Q: What does HSE06 hybrid DFT give for Sr4GeAs4 in P-43n?
A: The calculated minimum direct band gap is 1.41 eV and the calculated band gap in the presence of spin-orbit coupling is 1.32 eV.

Task: estimate the HSE06 hybrid DFT result for Ba5Sb3O in I4/mcm.
Answer: calculated minimum direct band gap 0.57 eV and calculated band gap in the presence of spin-orbit coupling 0.51 eV

Q: What does HSE06 hybrid DFT give for Rh3InSnS2 in R-3m?
A: The calculated minimum direct band gap is 0.43 eV, the calculated band gap in the presence of spin-orbit coupling is 0.23 eV and the calculated Eg^dir (with SOC) is 0.29 eV.

Q: What does r2SCAN meta-GGA give for RbCu3S2 in C2/m?
A: The calculated minimum direct band gap is 0.82 eV.

Q: What does HSE06 hybrid DFT give for K2NpCl6 in C2/m?
A: The calculated minimum direct band gap is 3.62 eV.

Task: estimate the HSE06 hybrid DFT result for C7H6O2S5 in P2_1.
Answer: calculated minimum direct band gap 3.02 eV and calculated band gap in the presence of spin-orbit coupling 2.83 eV

Q: What does HSE06 hybrid DFT give for LiAgPd2F8 in Cmmm?
A: The calculated minimum direct band gap is 1.27 eV.

Q: What does HSE06 hybrid DFT give for ErCoH6 in R-3m (remark: 4f levels left out)?
A: The calculated minimum direct band gap is 3.44 eV.

Q: What does r2SCAN meta-GGA give for KMn(CN)3 in P2_1/c?
A: The calculated minimum direct band gap is 0.51 eV.

Task: estimate the HSE06 hybrid DFT result for FrKS in P4/nmm.
Answer: calculated minimum direct band gap 2.95 eV, calculated band gap in the presence of spin-orbit coupling 2.87 eV and calculated Eg^dir (with SOC) 2.87 eV

Task: estimate the HSE06 hybrid DFT result for CaCeReH6 in F-43m.
Answer: calculated minimum direct band gap 2.90 eV

Q: What does HSE06 hybrid DFT give for Li2ThAs2 in P-3m1?
A: The calculated minimum direct band gap is 1.84 eV, the calculated band gap in the presence of spin-orbit coupling is 1.36 eV and the calculated Eg^dir (with SOC) is 1.68 eV.

Q: What does HSE06 hybrid DFT give for Mg5CoO6 in C2/m?
A: The calculated minimum direct band gap is 4.61 eV.

Task: estimate the HSE06 hybrid DFT result for LaGdO2Br2 in P4mm.
Answer: calculated minimum direct band gap 5.37 eV

Task: estimate the HSE06 hybrid DFT result for TlYMnSe3 in Cmcm.
Answer: calculated minimum direct band gap 2.58 eV and calculated band gap in the presence of spin-orbit coupling 2.37 eV

Task: estimate the HSE06 hybrid DFT result for AlN in P4_2/mnm.
Answer: calculated minimum direct band gap 5.20 eV and calculated band gap in the presence of spin-orbit coupling 5.20 eV
Measurements on AlN (F-43m) find a smallest direct gap of 5.93 eV (film, spectroscopic ellipsometry). Measurements on AlN (P63mc) find a band gap of 6.1 eV.